First-principles data

| formula | symmetry | system | experiment | method | remark | highest-frequency Γ mode without LO–TO splitting [cm-1] |
|---|---|---|---|---|---|---|
| NaNO2 | Imm2 | -0.5% biaxial strain in the (010) plane | unstrained NaNO2 (Imm2): highest zone-centre phonon 1327 cm⁻¹ (powder, Raman) | DFT-PBEsol | without LO-TO splitting | 1344 |
| Au2Bi | #227 | 6 GPa | - | PET-OMAD-S (machine-learned potential) | without LO-TO splitting | 211 |
| cubic ZrC | - | (001)-plane biaxial strain: +3%, cell clamped out of plane | unstrained ZrC (Fm-3m): zone-centre TO phonon 434 cm⁻¹ (zone-centre optical mode, TO and LO not distinguished) | PET-OMAD-S (machine-learned potential) | without LO-TO splitting | 411 |
| HgF2 | Fm-3m | - | - | DFT-PBEsol | without LO-TO splitting | 241 |
| Heusler ScPd2Al | - | - | - | PET-OMAD-S (machine-learned potential) | without LO-TO splitting | 268 |
| Mg3Sb2 | #164 | uniaxial strain ε = -1.5% along [11-20] | - | DFT-PBEsol | without LO-TO splitting | 247 |
| rutile RhO2 | - | - | - | PET-OMAD-S (machine-learned potential) | without LO-TO splitting | 730 |
| Ru2RhNi | P3m1 | - | - | DFT-r2SCAN | without LO-TO splitting | 274 |
| α-Ti | - | - | - | DFT-PBEsol | without LO-TO splitting | 192 |
| TaAs2 | #139 | - | TaAs2 (monoclinic, C2/m): highest zone-centre phonon 286.3 cm⁻¹ (single crystal, 10 K, polarized Raman scattering) | MACE-MPA-0 (machine-learned potential) | without LO-TO splitting | 200 |
| MgCdTe2 | #115 | - | - | DFT-PBEsol | without LO-TO splitting | 257 |
| In4P3As | #215 | - | - | DFT-PBEsol | without LO-TO splitting | 310 |
| ZnTe | F-43m | +1.6% biaxial strain in the (001) plane | unstrained ZnTe (zinc blende, F-43m): highest zone-centre phonon 177 cm⁻¹ (single crystal, 300 K, off-resonance Raman) | SevenNet-l3i5 (machine-learned potential) | without LO-TO splitting | 165 |
| W4Al2CN | P-3m1 | - | - | DFT-r2SCAN | without LO-TO splitting | 723 |
| α-Zr | P63/mmc | - | - | PET-OMAD-S (machine-learned potential) | without LO-TO splitting | 161 |
| Al3Sb2As | I-4m2 | - | - | DFT-PBEsol | without LO-TO splitting | 349 |
| wurtzite MgSe | P63mc | - | - | DFT-PBEsol | without LO-TO splitting | 289 |
| In2GaN3 | #164 | under biaxial strain of +1% in the (0001) plane | - | MACE-MPA-0 (machine-learned potential) | without LO-TO splitting | 510 |
| MgSb2 | I4/mcm | - | - | MACE-MPA-0 (machine-learned potential) | without LO-TO splitting | 231 |
| AlB2-type ZrB2 | P6/mmm | at 10 GPa | - | DFT-PBEsol | without LO-TO splitting | 830 |
| BV2 | #164 | - | - | DFT-r2SCAN | without LO-TO splitting | 657 |
| B1 ZrN | - | - | - | DFT-PBEsol | without LO-TO splitting | 501 |
| rhombohedral Sb | - | - | highest zone-centre phonon 155.8 cm⁻¹ (single crystal, 7 K, femtosecond pump-probe reflectivity) | DFT-PBEsol | without LO-TO splitting | 137 |
| AlB2-type ScB2 | #191 | - | - | DFT-PBEsol | without LO-TO splitting | 768 |
| ZnSiO3 | #167 | - | - | DFT-PBEsol | without LO-TO splitting | 1021 |
| CdSnF6 | #148 | - | - | DFT-PBEsol | without LO-TO splitting | 584 |
| KTiS2 | P-3m1 | - | - | PET-MAD-S 1.6 (machine-learned potential) | without LO-TO splitting | 404 |
| GaAlSb2 | #115 | - | - | DFT-PBE | without LO-TO splitting | 312 |
| Hf2Au | #139 | - | - | PET-OMAD-S (machine-learned potential) | without LO-TO splitting | 159 |
| rock-salt LaTe | Fm-3m | - | - | DFT-PBEsol | without LO-TO splitting | 156 |
| Cu3Au-type PdCu3 | - | under biaxial strain of +1.6% in the (001) plane | - | MEAM (force field) | without LO-TO splitting | 211 |
| VWN2 | Imm2 | - | - | PET-OMat-S (machine-learned potential) | without LO-TO splitting | 655 |